According to DFT-PBEsol, LiCuB₂C₂ (Imm2) (+0.8% [001] uniaxial strain) has a lattice constant a of 2.761 Å, a lattice constant b of 14.74 Å, a lattice constant c of 4.771 Å, a density of 3.972 g/cm³, a mean distance to the nearest neighbour of 1.755 Å and a shortest distance from B to its first shell of neighbours of 1.586 Å.

According to DFT-PBEsol, MgNiTi2O6 (R3) (+2% biaxial strain in the (0001) plane) has a lattice constant a of 5.120 Å, a lattice constant c of 13.53 Å, a density of 4.456 g/cm³, a mean distance to the nearest neighbour of 1.917 Å, a shortest distance from Ti to its first shell of neighbours of 1.880 Å and a longest distance from Ti to its first shell of neighbours of 2.109 Å.

At the PBE+D3(BJ) level, ZrPtS₄ (P2/m) (-3% [010] uniaxial strain) shows a lattice constant a of 5.685 Å, a lattice constant b of 3.500 Å, a lattice constant c of 5.866 Å, a density of 5.901 g/cm³, a mean distance to the nearest neighbour of 2.442 Å and a shortest distance from Pt to its first shell of neighbours of 2.406 Å.

At the DFT-PBE level, BaAl2ZrO6 (R32) (at 12 GPa) shows a lattice constant a of 5.300 Å, a lattice constant c of 12.95 Å, a density of 5.986 g/cm³, a mean distance to the nearest neighbour of 1.978 Å, a shortest distance from Ba to its first shell of neighbours of 2.474 Å and a longest distance from Ba to its first shell of neighbours of 2.827 Å.

At the r2SCAN+rVV10 level, Pb₂Si₄CGe₅ (P3m1) shows a lattice constant a of 3.455 Å, a lattice constant c of 25.05 Å, a density of 5.785 g/cm³, a mean distance to the nearest neighbour of 2.373 Å, a shortest distance from Pb to its first shell of neighbours of 2.459 Å and a longest distance from Pb to its first shell of neighbours of 3.455 Å.

According to DFT-PBEsol, CuAl2-type Ta₂Ni (I4/mcm) has a lattice constant a of 6.162 Å, a lattice constant c of 4.806 Å, a density of 15.31 g/cm³ and a mean distance to the nearest neighbour of 2.542 Å. When it is measured, a = 6.216, c = 4.872 Å (diffraction).

At the PBE+D3(BJ) level, TiWMo₂Se₆Te₂ (Cm) ((100) in-plane biaxial strain of +1%) shows a lattice constant a of 26.43 Å, a lattice constant b of 3.370 Å, a lattice constant c of 5.909 Å, a density of 7.459 g/cm³, a mean distance to the nearest neighbour of 2.566 Å and a shortest distance from W to its first shell of neighbours of 2.536 Å.

According to rVV10, CrNbS4 (P-6m2) (+1.2% biaxial strain in the (0001) plane) (remark: doubtful) has a lattice constant a of 3.280 Å, a lattice constant c of 12.08 Å, a density of 4.030 g/cm³, a mean distance to the nearest neighbour of 2.428 Å, a shortest distance from S to its first shell of neighbours of 2.372 Å and a longest distance from S to its first shell of neighbours of 2.483 Å.

At the DFT-PBE level, wurtzite gallium monoarsenide (P6₃mc) shows a lattice constant a of 4.066 Å, a lattice constant c of 6.698 Å, a density of 5.008 g/cm³ and a mean distance to the nearest neighbour of 2.494 Å. In the lab, GaAs (P63mc) shows a = 3.989, c = 6.564 Å (powder). In the lab, GaAs (F-43m) shows a density of 5.32 g/cm³ (semi-insulating).

At the DFT-PBEsol level, Pt₂ZnCoO₄ (P2/m) ((100) in-plane biaxial strain of -1%) shows a lattice constant a of 5.053 Å, a lattice constant b of 2.798 Å, a lattice constant c of 6.175 Å, a density of 11.40 g/cm³, a mean distance to the nearest neighbour of 1.910 Å and a shortest distance from Co to its first shell of neighbours of 1.864 Å.

According to DFT-PBE, Ti3Co3Si2Ge (P-6) (-1% biaxial strain in the (0001) plane) has a lattice constant a of 6.028 Å, a lattice constant c of 3.738 Å, a density of 6.342 g/cm³, a mean distance to the nearest neighbour of 2.409 Å, a shortest distance from Ti to its first shell of neighbours of 2.565 Å and a longest distance from Ti to its first shell of neighbours of 3.150 Å.

At the DFT-PBE level, Mg6ZnO7 (R-3m) (+1.6% uniaxial strain along [0001]) shows a lattice constant a of 3.006 Å, a lattice constant c of 52.45 Å, a density of 3.922 g/cm³, a mean distance to the nearest neighbour of 2.133 Å, a shortest distance from Mg to its first shell of neighbours of 2.118 Å and a longest distance from Mg to its first shell of neighbours of 2.136 Å.

According to PBE+D3(BJ), W₃HfS₈ (P-6m2) ((0001) in-plane biaxial strain of -3%) has a lattice constant a of 3.137 Å, a lattice constant c of 24.40 Å, a density of 7.875 g/cm³, a mean distance to the nearest neighbour of 2.419 Å, a shortest distance from Hf to its first shell of neighbours of 2.466 Å and a longest distance from Hf to its first shell of neighbours of 2.466 Å.

According to DFT-PBEsol, ScMn₂AlAs (I4mm) (FM) has a lattice constant a of 3.762 Å, a lattice constant c of 10.78 Å, a density of 5.588 g/cm³ and a mean distance to the nearest neighbour of 2.492 Å.

According to DFT (LDA), BaBiO₂Cl (Cmcm) ((001) in-plane biaxial strain of -1%) has a lattice constant a of 5.724 Å, a lattice constant b of 12.43 Å, a lattice constant c of 5.654 Å, a density of 6.834 g/cm³, a mean distance to the nearest neighbour of 2.466 Å and a shortest distance from O to its first shell of neighbours of 2.175 Å. In the lab, BaBiO2Cl (Cmcm) shows a = 5.88, b = 12.945, c = 5.677 Å (single crystal, single-crystal X-ray diffraction, on the paper's own axes).

At the DFT-PBE level, ScInAl₂N₄ (Pm) shows a lattice constant a of 5.199 Å, a lattice constant b of 3.314 Å, a lattice constant c of 5.914 Å, a density of 4.396 g/cm³, a mean distance to the nearest neighbour of 1.957 Å and a β of the conventional cell of 90.16 °.